DFT results

* Cd4Mn2Se3Te3 (#6), biaxial ε_∥ = -3.6%, (001) plane: PET-OMat-S+D3(BJ) (machine-learned potential) mean atomic volume 29.0 Å^3/atom
* Ba3SeSi (#221): GGA-PBEsol mean atomic volume 43.9 Å^3/atom
* Ge7Si2Sn (#160), biaxial ε_∥ = +2.25%, (0001) plane: GFN1-xTB (tight binding) mean atomic volume 25.3 Å^3/atom
* TiO2-II (Pbcn): rigid-ion Morse (force field) mean atomic volume 10.4 Å^3/atom; vs experiment: TiO2 (P42/mnm): volume = 10.40 Å³/atom (diffraction)
* Ca2O6Tl3V (#70): PBE+U mean atomic volume 15.6 Å^3/atom
* D019 GaTi3, under uniaxial strain of -0.75% in the [11-20] direction: GGA-PBEsol mean atomic volume 15.7 Å^3/atom; vs experiment: unstrained GaTi3 (P63/mmc): volume = 16.54 Å³/atom (diffraction)
* cubic perovskite cesium cadmium bromide: r2SCAN meta-GGA mean atomic volume 34.2 Å^3/atom; vs experiment: volume = 30.28 Å³/atom (diffraction)
* BiGaN2 (P3m1): DFT-LDA mean atomic volume 15.3 Å^3/atom
* monoclinic aluminum niobate, under uniaxial strain of -2.4% in the [100] direction: LAK mean atomic volume 11.8 Å^3/atom
* GaAl2N3 (P63mc): GGA-PBEsol mean atomic volume 10.8 Å^3/atom
* NbNi6V (#12), under uniaxial strain of -2% in the [001] direction: GGA-PBEsol mean atomic volume 11.3 Å^3/atom
* CCdSeZr (#156): vdW-DF mean atomic volume 24.5 Å^3/atom
* Sc5InN6 (Cmmm), +0.75% biaxial strain in the (100) plane: GGA-PBE mean atomic volume 11.9 Å^3/atom
* NiPtSi2 (#26): PET-OMat-S (machine-learned potential) mean atomic volume 13.7 Å^3/atom
* orthorhombic antimony selenide, biaxial ε_∥ = +1%, (100) plane: MACE-MPA-0+D3(BJ) (machine-learned potential) mean atomic volume 27.7 Å^3/atom; vs experiment: unstrained Sb2Se3 (Pnma): volume = 26.92 Å³/atom (diffraction)
* BiSbO4 (P-4m2), at 8 GPa: MACE-MPA-0 (machine-learned potential) mean atomic volume 12.2 Å^3/atom; vs experiment: BiSbO4 (C2/c) at ambient pressure: volume = 12.86 Å³/atom (293 K, diffraction)
* α-magnesium sulfate: GGA-PBEsol mean atomic volume 11.8 Å^3/atom; vs experiment: volume = 11.03 Å³/atom (300 K, diffraction)
* GeO6Sc2Ti (#146): DFT-LDA mean atomic volume 11.4 Å^3/atom
* AgCu2 (#164): r2SCAN meta-GGA mean atomic volume 13.6 Å^3/atom
* CoCu2Ni (#44), under uniaxial strain of +3% in the [001] direction: SevenNet-0 (machine-learned potential) mean atomic volume 11.4 Å^3/atom
* SeTe2Zn3 (#156), biaxial ε_∥ = +2%, (0001) plane: r2SCAN meta-GGA mean atomic volume 27.4 Å^3/atom
* CdO2Zn (#123): RPBE mean atomic volume 12.3 Å^3/atom
* Zr3SiO8 (Immm): rigid-ion Morse (force field) mean atomic volume 11.7 Å^3/atom
* GeSiTa (#153): GGA-PBEsol mean atomic volume 15.2 Å^3/atom